Crystal  Symmetry  Method  Site-resolved spin magnetic moment of Os [Bohr magnetons]  measured
rutile O2Os  -  r2SCANh  0.84  -
C14 YOs2  P63/mmc  SCAN  0.00  -
RbOs2O6  Fd-3m  AM05  0.00  -
NaOsO3  Pnma  optB86b-vdW  0.70  ordered moment 1 μB (perovskite, for Os)
Ca3LiO6Os  No. 167  DFT (PBEsol)  1.15  ordered moment 2.2 μB (for Os, neutron powder diffraction)
ScOs2  P63/mmc  AM05  0.00  -
beta-pyrochlore KO6Os2  -  MS2  0.00  -